Simulation summary

## ScInW2O8 (#164)
PET-MAD-S 1.6 (machine-learned potential) results
bulk modulus: 36 GPa

## InGa2P2As (#44)
r2SCAN meta-GGA results
formation energy: -0.44 eV/atom

## MgSiO3 (#155)
r2SCAN meta-GGA results
hole mass (harmonic mean over directions): 2.805 m_e

## V3Co4Zn (#166), on the lattice of Ti3Co4Zn
DFT (PBEsol) results
magnetic moment: 0.62 μB/atom

## HfRuIrGa (#216)
TM results
density of states within about 0.2 eV of the Fermi level: 0.079 states/eV per atom

## AlGa2Ge (P4/mmm)
PET-OMat-S (machine-learned potential) results
shear modulus (Hill average): 14.13 GPa
Young's modulus (Hill average): 39.38 GPa
elastic constant C11: 76.85 GPa
elastic constant C12: 61.92 GPa
elastic constant C13: 49.43 GPa
elastic constant C33: 79.66 GPa

## Cu3PSe4 (#121)
r2SCAN meta-GGA results
lattice constant a: 5.497 Å
lattice constant c: 10.83 Å
density: 5.457 g/cm³
mean distance to the nearest neighbour: 2.329 Å

## BaLaCu4 (P6/mmm)
PET-OMat-S (machine-learned potential) results
elastic constant C44: 17.92 GPa
Poisson's ratio (Hill average): 0.349
longitudinal speed of sound in a polycrystal: 3.341 km/s
transverse speed of sound in a polycrystal: 1.609 km/s
elastic Debye temperature: 189.8 K

## B20 NiSi (P213)
DFT (PBEsol) results
bulk modulus: 200 GPa
lab value: bulk modulus = 161 GPa (powder, diamond anvil cell XRD at room temperature)

## Cd5PbSe6 (#12)
PET-OMAD-S (machine-learned potential) results
bulk modulus: 62 GPa

## Mg2SiO4 (Cmc21), at 5 GPa
r2SCAN meta-GGA results
longest distance from Si to its first shell of neighbours: 1.863 Å
change in volume: -2.443 %

## Na3F2Cl (#164)
DFT (PBEsol) results
theoretical band gap: 3.80 eV

## MnFePt (Imm2)
DFT (PBEsol) results
remark: not the ground state
Poisson's ratio (Hill average): 0.268
longitudinal speed of sound in a polycrystal: 4.004 km/s
transverse speed of sound in a polycrystal: 2.253 km/s
elastic Debye temperature: 317.2 K

## InS (#58), +1% biaxial strain in the (100) plane
optB88-vdW results
volume: 24.6 Å³/atom
lab value: unstrained InS (Pnnm): volume = 23.29 Å³/atom (diffraction)

## Sc3Pd2Cu (P4/mmm)
SG4 results
density of states within about 0.2 eV of the Fermi level: 0.676 states/eV per atom

## HfZrSe2Te2 (P-3m1)
DFT-LDA results
density of states within about 0.2 eV of the Fermi level: 0.258 states/eV per atom